RPBE predicts that B2 CdAg has a bulk elastic modulus of 60 GPa. DFT-PBE gives a sheet of GaN a valence band maximum below the vacuum level of 5.30 eV. WC gives WP in P-6m2, no. 187 (biaxially strained by -1.5% in the (0001) plane) a volume per atom of 14.1 A^3/atom. In the lab, unstrained WP (Pnma) shows a volume of 14.39 Å³/atom (diffraction). SevenNet-0 (machine-learned potential) gives MnPdNi2 in I4/mmm an E_f of -0.08 eV per atom.